[DFT-LDA] Ag2FeSiS4 (Pc), spins parallel: calculated electronic band gap = 0.0 eV
[SOGGA] Mn2FeCoC4 (I-4, No. 82): DOS near EF (about ±0.2 eV) = 0.431 states/eV per atom, spin polarization ratio near the Fermi energy = -89.61 %, maximum local spin moment = 0.722 Bohr magnetons
[r2SCAN meta-GGA] Ni2Cu (Immm, No. 71): formation enthalpy = 0.1 eV atom⁻¹
[rigid-ion Morse (force field)] SnSiO4 (Cc, No. 9), [001], [010] shear strain component = +3% (remark: doubtful: it relaxed to a cell whose proportions differ from the given one's by over 8%): strain energy = -0.329 meV per atom, shear stress = -0.182 GPa
[r2SCAN+rVV10] LiCaBN2 (I-4m2, No. 119): V/N = 16 Å^3/atom
[r2SCAN meta-GGA] Rb2Cu2TiS4 (P4_2/mcm, No. 132), under biaxial strain of +1% in the (001) plane: length of lattice vector a = 5.648 Å, unit cell dimension c = 13.19 Å, density ρ = 3.743 g/cm³, average nearest-neighbor distance = 2.564 Å, minimum first-shell distance around Ti = 2.276 Å, maximum distance from Ti to its first-shell neighbors = 2.276 Å [experiment: unstrained Rb2Cu2TiS4 (P42/mcm): a = 5.605, c = 13.154 Å (153 K, diffraction)]
[r2SCAN meta-GGA] HfPd (P4/nmm, No. 129): elastic stiffness coefficient c13 = 115.4 GPa, elastic stiffness coefficient c33 = 207.6 GPa, elastic stiffness coefficient c44 = 74.20 GPa, νH = 0.325, vL (polycrystal) = 4.108 km s⁻¹, shear sound speed (polycrystalline) = 2.094 km s⁻¹
[rev-vdW-DF2] BaPb2 (P6/mmm, No. 191): V/N = 40 Å^3/atom